Computed values

Calculations on Cs4Fe2O5 (C2/c, No. 15) with r2SCAN+rVV10 (remark: not the ground state) yield a largest spin moment on one atom of 3.728 μB.
With DFT-r2SCAN, we obtain for a two-dimensional crystal of MnC2O6 (R-3, No. 148) (N = 4 layers) a largest spin moment on one atom of 2.694 μB.
With DFT-r2SCAN, we obtain for BaAuNiF6 (C2, No. 5) a largest spin moment on one atom of 1.738 μB.
With DFT-PBEsol, we obtain for the (11-20) surface plane of BaMnWO6 (P312, No. 149) (slab thickness = 10.2 Å) a largest spin moment on one atom of 2.509 μB.
With HISS, we obtain for the (11-20) surface of RbEuS2 (R-3m) (4.1 Å film) (remark: doubtful: the result may have an error that comes from the set-up or the analysis) a largest spin moment on one atom of 6.065 μB.
Measurements on RbFeMo2O8 (P-3) find an ordered moment of 3.9 μB (for Fe). With AM05, we obtain for RbFeMo2O8 (P-3) (remark: not the ground state) a largest spin moment on one atom of 3.972 μB.
Calculations on tin-site molybdenum in K2NiF4-type dibarium stannate (1 in every 5 substituted) with DFT-r2SCAN (remark: doubtful) yield a largest spin moment on one atom of 1.227 μB.
Calculations on the (100) surface plane of CaMnOS (Cmc2_1, No. 36) (slab thickness = 7.5 Å) with HISS (remark: not the ground state) yield a largest spin moment on one atom of 4.252 μB.
With MS0, we obtain for Ba3IrO6 (C2/m) a largest spin moment on one atom of 1.607 μB.
Experimentally, NiC4N6 (Pnnm) has an ordered moment of 2.21 μB (for Ni, neutron powder diffraction). With N12, we obtain for Ni(dca)2 (NiC4N6) (P4_2/mnm, No. 136) a largest spin moment on one atom of 1.520 μB.
Calculations on a thin film exposing the (100) face of Rb2CdF2Cl2 (≈9-Å-thick layer with the outermost Cd substituted by Cu, indices in the ordered crystal's lattice basis) with DFT-PBEsol (remark: doubtful) yield a largest spin moment on one atom of 0.593 μB.
With DFT-PBEsol, we obtain for the (110) surface of UAu2Al2 (Cmme) (8.5 Å film) (remark: not the ground state; doubtful: differences from other cells or methods may come from unequal k-meshes, smearings or other settings) a largest spin moment on one atom of 2.463 μB.
Calculations on Ta3MnGa2C2 (P3m1, No. 156) with DFT-HSE06 yield a largest spin moment on one atom of 2.954 μB.
Calculations on Ta2VO6 (C2/m, No. 12) with DFT-HSE06 yield a largest spin moment on one atom of 2.442 μB.
With GAM, we obtain for the (010) surface plane of Y6CoBr10 (P-1, No. 2) (slab thickness = 8.0 Å) a largest spin moment on one atom of 0.329 μB.
With DFT-r2SCAN, we obtain for the (110) surface of VO2 (Cmcm) (9.3 Å film) a largest spin moment on one atom of 1.173 μB.